formula  space group  case  functional  remark  result  experiment
In2AuSb3  P-3m1  -  MACE-MPA-0 (machine-learned potential)  -  elastic constant C44 16.70 GPa  -
rhombohedral ordered Sc0.5In0.5N  R-3m  [0001] axis strained uniaxially by -3%  PET-MAD-S 1.6 (machine-learned potential)  -  volume 12 Å³ per atom  -
cubic hafnium oxide  Fm-3m  -  r2SCAN  -  energy relative to the P21/c structure 81.21 meV/atom  -
trigonal TaC (tantalum carbide)  P3m1  -  PBEsol  -  lattice constant a 3.399 Å; lattice constant c 27.43 Å; density 11.67 g/cm³; mean distance to the nearest neighbour 2.067 Å; shortest distance from C to its first shell of neighbours 2.053 Å; longest distance from C to its first shell of neighbours 2.088 Å  TaC (NaCl type, Fm-3m): density 14.5 g/cm³ (X-ray density)
orthorhombic ordered Sn0.5Ge0.25Si0.25O2  Cmmm  -  PBEsol  -  theoretical band gap 1.4 eV  -
tausonite (strontium titanate)  -  +1.6% equibiaxial strain in (001), other strain components zero  HSE06  -  theoretical band gap 3.1 eV  unstrained SrTiO3 (Pm-3m): band gap 3.2 eV (298 K)
tetragonal platinum(II) sulfide  -  ε_biax = +3% in the (100) plane  PBEsol  -  energy relative to the unstrained cell 29.28 meV/atom; mean in-plane stress, positive in tension 8.167 GPa  -
hexagonal V3S4 (trivanadium tetrasulfide)  P63/m  [11-20] axis strained uniaxially by +0.8%  WC  -  volume 16 Å³ per atom  unstrained V3S4 (P63/m): volume 16.91 Å³/atom (170 K, diffraction)
PtNi7Si8  Cm  -1.5% uniaxial strain along [010]  GFN1-xTB (tight binding)  doubtful: it relaxed to a cell whose proportions differ from the given one's by over 8%  volume 14 Å³ per atom  -
orthorhombic ordered MnGa0.5Al0.5  Pmmm  magnetic moments reversed on every other (100) plane  LDA  -  magnetic moment 0.0 μB per atom  -
trigonal C8PbSi7  P3m1  -  LDA  doubtful: the gap is so narrow that the bands may be crossed or inverted  theoretical band gap 0.1 eV  -
GaS (gallium(II) sulfide)  -  ultrathin sheet  PBE  -  formation energy -0.7 eV per atom  -
D022 Pd3V  -  -  PBE  -  magnetic moment 0.1 μB per atom  -
rhombohedral BaTiO3  R3m  -1% uniaxial strain along [0001]  PBE  -  lowest optical phonon at the zone centre (negative if imaginary) 157.5 cm⁻¹; mean electronic relative permittivity 5.607; long-wavelength refractive index (mean over directions) 2.368; birefringence (extraordinary less ordinary index) -0.143  unstrained BaTiO3 (P4mm): electronic permittivity 5.4, refractive index 2.365 (at 546 nm), size of the birefringence 0.097 (single crystal, at 450 nm)
Ru3RhCo2Al6  Cm  -1.2% biaxial strain in the (001) plane  PET-OMat-S (machine-learned potential)  -  volume 13 Å³ per atom  -
cubic BaNiO6SrW  F-43m  [001] axis strained uniaxially by +1.6%  PET-OMat-S (machine-learned potential)  -  energy relative to the unstrained cell 1.555 meV/atom; uniaxial stress, positive in tension 2.258 GPa  -